GeO3Ti in Pm-3m
functional: MS2
calculated direct band gap: 2.183 eV

CMo3N5Nb3 in P4mm
functional: AM05
remark: doubtful: it includes the strain energy of another functional's geometry
E_f: -0.83 eV atom⁻¹

B1 scandium phosphide
functional: PET-MAD-S 1.6 (machine-learned potential)
E_f: -1.71 eV atom⁻¹
measured: formation enthalpy -343 kJ/mol, or -1.78 eV/atom (298 K, Knudsen effusion at 1767-2209 K)

GaMnPt2 in Fm-3m, same cell size and shape as Co2MnGa
functional: DFT (PBE)
electronic density of states near the Fermi level (within about 0.2 eV): 0.555 states/eV per atom
avg. Fermi velocity v_F: 4.732 10⁵ m/s
spin polarization near the Fermi level: -33.56 %
highest spin moment of any atom: 3.447 μ_B

S3SeWZr in P3m1
functional: rev-vdW-DF2
electronic density of states near the Fermi level (within about 0.2 eV): 0.285 states/eV per atom

CoGe2Ni3Si2 in Pm, (001) biaxial strain, ε = +0.5%
functional: DFT (r2SCAN)
electronic density of states near the Fermi level (within about 0.2 eV): 0.264 states/eV per atom

CoGa4Th in Cmcm, uniaxially strained by -3% along [001]
functional: r2SCAN+SOC
mean atomic volume: 17.4 A^3/atom

HZO in Pc
functional: rev-vdW-DF2
mean atomic volume: 11.2 A^3/atom

selenium in P3121
functional: hybrid DFT (HSE06)
calculated energy gap: 1.07 eV
measured: band gap 1.74 eV

NbRu2Si2Zr in Pm
functional: DFT (PBE)
electronic density of states near the Fermi level (within about 0.4 eV): 0.638 states/eV per atom

MoS2Se2W in P3m1, (0001) biaxial strain, ε = -1%
functional: PBE+D3(BJ)
remark: without LO-TO splitting
top zone-centre optical mode: 443 cm⁻¹

Ga5InN6 in R3, (11-20) biaxial strain, ε = +1.6%
functional: DFT (PBE)
mean atomic volume: 12.7 A^3/atom

Al3Ga2N8Y3 in Pm, same cell size and shape as In3Ga2Al3N8
functional: DFT (LDA)
electron effective mass m*: 0.32 mₑ

ZrPtS4 in P-3m1
functional: DFT (PBEsol)
electron effective mass m*: 0.52 mₑ

MoN2W in Pmm2, (100) biaxial strain, ε = -3%
functional: LDA (VWN)
remark: doubtful: the k-mesh, or the interpolation on it, may be too coarse
electronic density of states near the Fermi level (within about 0.2 eV): 0.517 states/eV per atom

Al2O6ScY in R32
functional: SCAN
remark: doubtful: it includes the strain energy of another functional's geometry
E_f: -3.63 eV atom⁻¹